[PET-MAD-S 1.6 (machine-learned potential)] ordered CuS0.8Se0.2 (space group R3m, #160): single-crystal elastic constant C44 = 19.33 GPa
[rSCAN] AuZnAl (space group F-43m): density of electronic states g(E) within roughly 0.2 eV on either side of the Fermi level = 0.327 states/eV per atom, Fermi-surface average of v_F = 12.50 10⁵ m/s
[GGA-PBEsol] Na9Sn4 (space group Cmcm, #63), (001) biaxial strain, ε = +2%: V/N = 28.8 A^3/atom; vs measured: unstrained Na9Sn4 (Cmcm): volume 28.99 Å³/atom (diffraction)
[LDA] BaSrHfTiO6 (space group Pmmm), +1.5% uniaxial strain along [001]: calculated bandgap energy = 2.22 eV
[GFN1-xTB (tight binding)] SnGeC14 (space group Amm2): V/N = 7.2 A^3/atom
[LDA] Sc6InN7 (space group R-3m, #166): ΔE_f = -2.05 eV/atom
[PBE+U] LiMnZr2F11 (space group C2/m, #12): V/N = 14.5 A^3/atom
[HSE06@PBE] SrHfCO (space group R3m, #160): calculated bandgap energy = 1.85 eV
[GGA-PBEsol] Li6CdIn5 (space group P3m1, #156), (0001) biaxial strain, ε = -1.6%: strain energy E_s = 4.192 meV atom⁻¹, mean in-plane stress (negative in compression) = -1.984 GPa
[GGA-PBE] InGaScAlO6 (space group R3, #146), uniaxial strain ∥ [0001]: +3%: V/N = 11.1 A^3/atom
[HSE06] La2PbSnO6 (space group R-3), +2% biaxial strain in the (0001) plane, other dimensions held: calculated bandgap energy = 3.47 eV
[r²SCAN+rVV10] PbVSe3 (space group Pm-3m, #221) (remark: not the ground state; doubtful): maximum site-projected spin moment = 1.613 μB
[LDA] magnesium iodide (space group R-3m, #166), (0001) plane strained biaxially by +3%, remaining dimensions unchanged: calculated lowest direct band-gap energy E_dir = 3.139 eV
[GGA-PBE] HfSe2, sheet, -0.8% biaxial strain in its plane: electron affinity χ = 5.08 eV
[GGA-PBE] Ga3YN4 (space group Cm, #8): crystallographic density D_x = 5.497 g/cm3, average distance from each atom to its closest neighbor = 2.001 Å, lattice parameter along the a axis = 12.30 Å, cell parameter along the b axis = 3.369 Å, lattice parameter c = 5.848 Å, conventional unit cell angle β = 118.0 degrees
[LDA] monoclinic Li2MnO3, uniaxial strain ∥ [010]: +0.8% (remark: doubtful): direction-averaged hole mass m_h (harmonic mean) = 3.116 m₀
[r²SCAN+rVV10] MgSn5O6 (space group P4mm, #99): calculated lowest direct band-gap energy E_dir = 1.604 eV
[GGA-PBE] Si2CN4 (space group Aea2, #41), (001) biaxial strain, ε = +1.2%: lattice parameter along the a axis = 5.594 Å, cell parameter along the b axis = 14.17 Å, lattice parameter c = 4.865 Å, crystallographic density D_x = 2.139 g/cm3, average distance from each atom to its closest neighbor = 1.508 Å, minimum first-shell distance around C = 1.216 Å; vs measured: Si2CN4 (Aea2): a = 5.44, b = 13.58, c = 4.81 Å (powder, diffraction, on the paper's own axes)
[GGA-PBEsol] Ru (space group Fm-3m): single-crystal elastic constant C44 = 265.9 GPa, Poisson's ratio (Hill) = 0.256, longitudinal sound velocity v_l (polycrystalline) = 6.973 km s⁻¹, polycrystalline shear wave velocity = 3.992 km s⁻¹, Debye temperature from elastic constants = 556.2 K; vs measured: Ru (P63/mmc): longitudinal speed of sound 6530 m/s; Ru (hcp, P63/mmc): Poisson's ratio 0.25 (298 K, annealed), transverse speed of sound 3740 m/s, or 3.74 km/s; Ru (hexagonal, P63/mmc): Debye temperature 600 K (approximate)
[MACE-MPA-0 (machine-learned potential)] ordered Zn0.8Hg0.2S (space group I-4m2, #119) (remark: without LO-TO splitting): highest optical phonon frequency at Γ = 300 cm⁻¹
[PBE+D3] In4P3Sb (space group Amm2) (remark: doubtful: it includes the strain energy of another functional's geometry): ΔE_f = -0.19 eV/atom
[LDA (VWN)] ZrMo2NbN4 (space group Cmmm, #65), at the lattice parameters of ZrTi2NbN4: density of electronic states g(E) within roughly 0.2 eV on either side of the Fermi level = 0.573 states/eV per atom
[optB88-vdW] ordered SnS1.25Se0.75 (space group Pm, #6): ΔE_f = -0.49 eV/atom
[GGA-PBE] KLaPt2Sb2 (space group Pmm2, #25): V/N = 27.1 A^3/atom